At the r²SCAN level, Ga2Co4FeMn in R3m ((11-20) plane strained biaxially by +2.4%) shows a V/N of 11.9 Å³/atom. At the MACE-MPA-0 (machine-learned potential) level, Rh3Ni7 in C2/m (+1% biaxial strain in the (100) plane) shows a V/N of 12.2 Å³/atom. According to GGA-PBEsol, Au6LaSi2 in P4/mmm ((001) plane strained biaxially by +1.6%) (remark: doubtful) has a strain energy of 1.326 meV per atom. At the r²SCAN level, Sr2HgSn in Fm-3m shows a V/N of 32.6 Å³/atom. At the HSEsol level, MnCo2Al3 in P4/mmm shows a computed band gap of 0.00 eV. At the revTPSS level, Al6PdCa in P4/mmm shows an E_f of -0.32 eV atom⁻¹. At the MS0 level, Al2NiFe in P4/mmm shows an E_f of -0.57 eV atom⁻¹. Experiment gives AlFe0.5Ni0.5 (alloy, Pm-3m) a formation enthalpy of -89 kJ/mol, or -0.4612 eV/atom (high-temperature direct synthesis calorimetry). At the HSE level, Cu2Pt3 in R-3m (remark: without LO-TO splitting) shows a top zone-centre optical mode of 238 cm^-1. At the r²SCAN level, LaHBrI in P-3m1 (remark: doubtful: it includes the strain energy of another functional's geometry) shows an E_f of -1.79 eV atom⁻¹. At the HSE level, zircon-type LuVO4 in I41/amd (-0.5% uniaxial strain along [110]) shows a computed lowest direct bandgap of 4.444 eV. In the lab, LuVO4 (I41/amd) shows an optical gap of 3.76 eV (at an unstated temperature, by optical absorption, on a single crystal). According to r²SCAN, Sr2PtCu in P63/mmc (-3% biaxial strain in the (0001) plane) has a V/N of 30.8 Å³/atom. At the LDA level, PtPd2B2 in C2 (remark: doubtful: it includes the strain energy of another functional's geometry) shows an E_f of -0.20 eV atom⁻¹. According to MACE-MPA-0 (machine-learned potential), NiTi8 in I4/mmm has an elastic stiffness constant C11 of 37.06 GPa, an elastic stiffness constant C12 of 193.7 GPa, an elastic stiffness constant C13 of 99.08 GPa, an elastic stiffness constant C33 of 145.5 GPa and an elastic stiffness constant C44 of 41.69 GPa. At the SOGGA11 level, Pt2ZrSc3 in P4/mmm shows an electronic density of states near the Fermi level (within about 0.2 eV) of 0.873 states/eV per atom. At the M05-2X level, AlLiO2 in P63/mmc (at 8 GPa) shows a computed lowest direct bandgap of 8.924 eV. At the PET-OMAD-S (machine-learned potential) level, LuYP in P4/nmm (remark: without LO-TO splitting) shows a top zone-centre optical mode of 247 cm^-1. At the HSE level, LuSb2O4Cl in P4/mmm shows a computed lowest direct bandgap of 2.416 eV and a harmonic mean of the directional hole effective masses of 0.740 m₀. According to TM, CuFe2Zr3 in P4/mmm has an electronic density of states near the Fermi level (within about 0.2 eV) of 0.627 states/eV per atom. According to MGGAC, Al5In2P4As3 in R3m has a conduction-band effective mass of 0.35 m₀. According to GGA-PBEsol, ScSr4Ba in Amm2 has a V/N of 45.5 Å³/atom. According to GW (G0W0@r2SCAN), MgHg3Se4 in C2/m has a computed lowest direct bandgap of 1.312 eV. According to HSE, Ta2CuO6 in Cmmm (remark: doubtful: it includes the strain energy of another functional's geometry) has an E_f of -2.41 eV atom⁻¹. At the HSE level, Co2TaSi2 in I4/mmm (+2.4% biaxial strain in the (100) plane) shows an electronic density of states near the Fermi level (within about 0.2 eV) of 0.318 states/eV per atom. At the GGA-PBEsol level, ZnTiN2 in I41/amd shows an electronic density of states near the Fermi level (within about 0.2 eV) of 0.079 states/eV per atom.